DFT results

MS2 run on alpha-tin selenide (space group Pnma) finished: bulk modulus = 34 GPa [experiment: bulk modulus 39.8 GPa (GeS-type orthorhombic (Phase I), powder, 300 K, EOS fit to synchrotron XRD P-V data)]
HSE06 run on cotunnite-type SnCl2 (space group Pnma) finished: computed band gap = 4.0 eV [experiment: band gap 3.9 eV]
B3LYP run on monoclinic CaAlSiN3 (CASN) (space group Cc) finished: computed least direct gap = 5.17 eV [experiment: CaAlSiN3 (alloy, Cmc21): band gap 5.0 eV]
B3LYP run on chalcopyrite ZnSnAs2 (space group I-42d) finished: isotropic shear modulus = 33.9 GPa, isotropic Young's modulus = 83.6 GPa, isotropic Poisson's ratio = 0.232, elastic constant C11 = 82.7 GPa, elastic constant C12 = 36.2 GPa, elastic constant C13 = 36.3 GPa [experiment: Young's modulus 97.7 GPa]
revTPSS run on Na2SrGeS4 (space group R3c) finished: volume = 24 Å³ per atom [experiment: volume 23.15 Å³/atom (296 K, diffraction)]
PBEsol, at 300 K with vibrations, on the crystal relaxed again in that run on rock-salt europium sulfide (space group Fm-3m) finished: volume = 24 Å³ per atom [experiment: volume 26.58 Å³/atom (diffraction)]
QSGW with the vertex run on hexagonal InGaO3 (space group P63/mmc), on the r2SCAN structure finished: computed band gap = 4.7 eV [experiment: InGaO3 (β-Ga2O3 type, C2/m): band gap 3.3 eV (approximate)]
r2SCAN+D4, Reuss's bound, as under hydrostatic pressure run on siderite (iron carbonate) (space group R-3c) finished: bulk modulus = 123 GPa [experiment: bulk modulus 117 GPa]